{"formula": "La3Ge2Br3", "sg": "#11", "case": "no spin", "xc": "r2SCAN+rVV10", "volume [Å³/atom]": 30.3}
{"formula": "NiGaGe", "sg": "F-43m", "xc": "r2SCAN meta-GGA", "E_form [eV/atom]": -0.27}
{"formula": "CsRb(BF4)F", "sg": "#156", "xc": "GGA-PBEsol", "calculated Eg^dir [eV]": 4.99}
{"formula": "LaVO4", "sg": "P21/c", "xc": "r2SCAN+rVV10", "calculated energy band gap [eV]": 3.94, "experiment": "band gap = 3.4 eV (monoclinic monazite, powder, 300 K, diffuse reflectance)"}
{"formula": "CaTeI", "sg": "P21/c", "xc": "r2SCAN+rVV10", "E_form [eV/atom]": -1.47}
{"formula": "TlAcTe2", "sg": "#194", "xc": "r2SCAN+rVV10", "static relative permittivity": 18.0}
{"formula": "NiGaSb", "sg": "#216", "xc": "r2SCAN meta-GGA", "electron-phonon resistivity at 300 K [μΩ-cm]": 11.3}
{"formula": "Ca3Tl5", "sg": "#63", "xc": "r2SCAN+rVV10", "magnetic moment per atom [μB per atom]": 0.00}